First-principles data

[HSE06] triclinic Ge11Si5 in P1, triclinic: calculated widest band gap in the vicinity of the Fermi level = 0.960 eV, calculated gap between the highest occupied and lowest unoccupied levels = 0.960 eV
[B3PW91] monoclinic KNaIn2I4 in P2/m, monoclinic: calculated widest band gap in the vicinity of the Fermi level = 3.391 eV, calculated gap between the highest occupied and lowest unoccupied levels = 3.391 eV
[HSE06] antifluorite magnesium germanide, rhodium at the magnesium position (Rh_Mg), doped with 12.5% rhodium: calculated widest band gap in the vicinity of the Fermi level = 0.433 eV, calculated gap between the highest occupied and lowest unoccupied levels = 0.000 eV [expt.: undoped Mg2Ge (Fm-3m): band gap = 0.54 eV (polycrystal)]
[HSE06] cubic Fr2TlAlF6 in Fm-3m, cubic: calculated widest band gap in the vicinity of the Fermi level = 6.736 eV, calculated gap between the highest occupied and lowest unoccupied levels = 6.736 eV
[BLYP] monoclinic Ga7P4AsSb2 in Cm, monoclinic, neutral vacant gallium site (Vac_Ga) (site 2 of 7), calculated in a cell of 28 atoms: calculated widest band gap in the vicinity of the Fermi level = 0.461 eV, calculated gap between the highest occupied and lowest unoccupied levels = 0.000 eV
[B3LYP] monoclinic TaNbO5 in Cc, monoclinic, neutral vacant oxygen site (Vac_O) (site 5 of 5), calculated in a cell of 28 atoms: calculated widest band gap in the vicinity of the Fermi level = 2.691 eV, calculated gap between the highest occupied and lowest unoccupied levels = 1.619 eV, total magnetization of the cell = 2 μ_B, highest spin magnetic moment among all atomic sites = 0.450 μ_B
[r2SCAN] rhombohedral gallium(II) sulfide in R-3m, rhombohedral, lithium at the gallium position (Li_Ga), 1 out of 14: calculated widest band gap in the vicinity of the Fermi level = 1.172 eV, calculated gap between the highest occupied and lowest unoccupied levels = 1.172 eV [expt.: GaS (3-layer polytype, R-3m): band gap = 2.55 eV (film, room-temperature photoluminescence)]
[HSE06] trigonal NaAgMnTe2 in P3m1, trigonal, bismuth at the tellurium position (Bi_Te) (next to 1 Ag and 3 Mn), 1 out of 12 (remark: not the ground state): calculated widest band gap in the vicinity of the Fermi level = 1.092 eV, calculated gap between the highest occupied and lowest unoccupied levels = 0.000 eV, total magnetization of the cell = 29 μ_B, highest spin magnetic moment among all atomic sites = 4.497 μ_B
[HSE06] Zr3SnO8 in P-43m, In substituting for Zr, 1 in 12: calculated widest band gap in the vicinity of the Fermi level = 4.857 eV, calculated gap between the highest occupied and lowest unoccupied levels = 0.000 eV, total magnetization of the cell = 1 μ_B, highest spin magnetic moment among all atomic sites = 0.061 μ_B
[HSE06] InGaN2 in Cc, Al substituting for In (site 1 of 2), 1 in 12 (remark: doubtful: the cell isn't fully relaxed): calculated widest band gap in the vicinity of the Fermi level = 1.796 eV, calculated gap between the highest occupied and lowest unoccupied levels = 1.796 eV [expt.: In0.5Ga0.5N (alloy, wurtzite, P63mc): band gap = 1.75 eV (film, 295 K, optical absorption)]
[HSE06] Pb2Cd2S3Te in Pm, Ga substituting for Pb (4-fold site), 1 in 8: calculated widest band gap in the vicinity of the Fermi level = 1.297 eV, calculated gap between the highest occupied and lowest unoccupied levels = 0.000 eV
[HSE12s] triclinic CdGa2Se2Te2 in P1, triclinic, neutral vacant gallium site (Vac_Ga) (site 2 of 2), calculated in a cell of 35 atoms (remark: doubtful): calculated widest band gap in the vicinity of the Fermi level = 0.619 eV
[HSE06] orthorhombic Fr2AsP2 in Fmmm, orthorhombic, neutral phosphorus-on-arsenic antisite (P_As), calculated in a cell of 30 atoms: calculated widest band gap in the vicinity of the Fermi level = 1.207 eV, calculated gap between the highest occupied and lowest unoccupied levels = 1.207 eV
[HSE06] rhombohedral LiLa2FeO6 in R-3, rhombohedral (remark: not the ground state): calculated widest band gap in the vicinity of the Fermi level = 2.655 eV, calculated gap between the highest occupied and lowest unoccupied levels = 2.655 eV, highest spin magnetic moment among all atomic sites = 2.712 μ_B
[HSE06] Ba2BiTaO6 in C2/m, Ru substituting for Bi, 1 in 4: calculated widest band gap in the vicinity of the Fermi level = 1.878 eV, calculated gap between the highest occupied and lowest unoccupied levels = 1.878 eV, total magnetization of the cell = 1 μ_B, highest spin magnetic moment among all atomic sites = 0.697 μ_B [expt.: Ba2BiTaO6 (R-3): band gap = 3.2 eV (film, 40 nm, optical absorption)]
[r²SCAN+D3(BJ)] GeS2 in Fdd2, In substituting for Ge (site 1 of 2), 1 in 12: calculated widest band gap in the vicinity of the Fermi level = 2.667 eV, calculated gap between the highest occupied and lowest unoccupied levels = 0.000 eV [expt.: undoped GeS2 (amorphous): optical gap = 3.07 eV]
[MN15] monoclinic KFeSSe in P2, monoclinic: calculated widest band gap in the vicinity of the Fermi level = 3.761 eV, calculated gap between the highest occupied and lowest unoccupied levels = 3.761 eV, highest spin magnetic moment among all atomic sites = 3.563 μ_B
[HSE06] cubic Hf3N4 in I-43d, Cu substituting for Hf, 1 in 12: calculated widest band gap in the vicinity of the Fermi level = 0.999 eV [expt.: undoped Hf3N4 (cubic (c-Hf3N4), I-43d): band gap = 1.8 eV]
[r2SCAN] rhombohedral Ac2SH4 in R-3m, rhombohedral, neutral vacant hydrogen site (Vac_H) (11-fold site), calculated in a cell of 49 atoms: calculated widest band gap in the vicinity of the Fermi level = 1.866 eV, calculated gap between the highest occupied and lowest unoccupied levels = 0.864 eV
[PBEsol] monoclinic CuGaW2O8 in C2/c, monoclinic, tin at the gallium position (Sn_Ga), 1 out of 4: calculated widest band gap in the vicinity of the Fermi level = 0.618 eV, calculated gap between the highest occupied and lowest unoccupied levels = 0.000 eV
[HSE06] rhombohedral Cs5CuBi2 in R-3m, rhombohedral: calculated widest band gap in the vicinity of the Fermi level = 1.006 eV, calculated gap between the highest occupied and lowest unoccupied levels = 1.006 eV
[HSEsol] triclinic sodium orthogermanate in P-1, triclinic, sulfur at the oxygen position (S_O) (site 2 of 4), 1 out of 16: calculated widest band gap in the vicinity of the Fermi level = 4.136 eV, calculated gap between the highest occupied and lowest unoccupied levels = 4.136 eV
[r2SCAN] Sn4TeS7, neutral vacant tin site (Vac_Sn) (next to 6 S) in a sheet, calculated in a cell of 36 atoms: calculated widest band gap in the vicinity of the Fermi level = 1.033 eV, calculated gap between the highest occupied and lowest unoccupied levels = 1.033 eV
[PBEsol] tetragonal Sr2PtH4 in I4/mmm, tetragonal, cobalt at the platinum position (Co_Pt), 1 out of 5 (remark: doubtful): calculated widest band gap in the vicinity of the Fermi level = 0.291 eV
[HSE06] rhombohedral Al4C3 in R-3m, F substituting for C (6-fold site), 1 in 21: calculated widest band gap in the vicinity of the Fermi level = 2.003 eV, calculated gap between the highest occupied and lowest unoccupied levels = 0.000 eV [expt.: undoped Al4C3 (R-3m): band gap = 2.3 eV (single crystal, optical absorption)]
[evGW@r²SCAN] CuIn4AlSe8 in P-42m, S substituting for Se (next to 1 Cu and 2 In), 1 in 16: calculated widest band gap in the vicinity of the Fermi level = 0.913 eV, calculated gap between the highest occupied and lowest unoccupied levels = 0.913 eV
[LDA] orthorhombic Zn8SeTe7 in Pmm2, orthorhombic, aluminum at the zinc position (Al_Zn) (site 5 of 6), 1 out of 16: calculated widest band gap in the vicinity of the Fermi level = 0.891 eV, calculated gap between the highest occupied and lowest unoccupied levels = 0.000 eV
[r²SCANh] rock-salt CaO in Fm-3m, Sc substituting for Ca, 6.25% Sc: calculated widest band gap in the vicinity of the Fermi level = 4.700 eV, calculated gap between the highest occupied and lowest unoccupied levels = 0.000 eV [expt.: undoped CaO (NaCl type, Fm-3m): band gap = 7.0 eV (approximate value)]
[HSE06] MgHgSn2P4 in I-4: calculated widest band gap in the vicinity of the Fermi level = 1.311 eV, calculated gap between the highest occupied and lowest unoccupied levels = 1.311 eV
[PBE0] Y3ScIn4N8 in Cm, Cd substituting for In (site 3 of 4), 1 in 8: calculated widest band gap in the vicinity of the Fermi level = 1.451 eV, total magnetization of the cell = 1 μ_B, highest spin magnetic moment among all atomic sites = 0.276 μ_B
[HISS] Sn2TeSe6, neutral tellurium-on-tin antisite (Te_Sn) in a sheet, calculated in a cell of 27 atoms (remark: doubtful: the step to a band edge, which was taken from another method's bands, may not hold here): calculated widest band gap in the vicinity of the Fermi level = 1.330 eV, calculated gap between the highest occupied and lowest unoccupied levels = 1.330 eV
[DD-RSH-CAM] Sr2TlInI6 in R3, neutral Sr vacancy (site 1 of 2), 30-atom cell: calculated widest band gap in the vicinity of the Fermi level = 2.781 eV, calculated gap between the highest occupied and lowest unoccupied levels = 2.781 eV